DFT results

orthorhombic AgCu5Sn2 (Pmm2), +1.6% biaxial strain in the (001) plane, other dimensions held | DFT-LDA | density of states within about 0.2 eV of the Fermi level 0.252 states/eV per atom
orthorhombic TaNb2BiO10 (Amm2), on the lattice of TaNb2VO10 | optB88-vdW (remark: doubtful) | hole mass (harmonic mean over directions) 1.801 m_e
orthorhombic ordered Ti0.5Hf0.5Se2 (Imma) | PET-MAD-S 1.6 (machine-learned potential) | volume 24.0 Å³/atom
trigonal Zr10AlPb6Sn (P-31m) | MACE-MPA-0 (machine-learned potential) | bulk modulus 108 GPa
monoclinic YLuTa2O8 (P2) | GGA-PBEsol | computed band gap 3.98 eV
tetragonal ordered Sc0.6In0.4N (I4/mmm) | GGA-PBE | computed smallest direct gap 0.409 eV
tetragonal LaBiAl2O6 (P4_2/mcm), -3% biaxial strain in the (001) plane | r²SCAN+D3(BJ) | hole mass (harmonic mean over directions) 0.548 m_e | energy relative to the unstrained cell 24.70 meV/atom | mean in-plane stress, positive in tension -12.69 GPa
tetragonal BaTiO3 | GW (G0W0@LDA) | computed band gap 3.40 eV; vs expt.: band gap = 3.22 eV (perovskite)
In4AlP3As2 (R3m) | GGA-PBE | formation energy -0.28 eV/atom
tetragonal ordered Hf0.2Zr0.8O2 (I4/m), -1.5% biaxial strain in the (001) plane | HSE06@PBE | computed smallest direct gap 5.725 eV
rhombohedral IrPb (R-3m) | GGA-PBEsol | computed band gap 0.00 eV
monoclinic Hf2ZrTiS2Se6 (Cm) | DFT-LDA | density of states within about 0.4 eV of the Fermi level 0.195 states/eV per atom
cubic Zr4C3N (Pm-3m) | GGA-PBEsol | bulk modulus 246 GPa
hexagonal B2NAs (P-6m2) | rVV10 | lattice constant a 3.060 Å | lattice constant c 6.876 Å | density 3.292 g/cm³ | mean distance to the nearest neighbour 1.767 Å
rock-salt RbI (Fm-3m), at 3 GPa | GGA-PBEsol | computed band gap 4.18 eV; vs expt.: RbI (rocksalt, Fm-3m) at ambient pressure: band gap = 6.1 eV
SnReTe4 (P-6m2) | GGA-PBEsol | density of states within about 0.2 eV of the Fermi level 0.680 states/eV per atom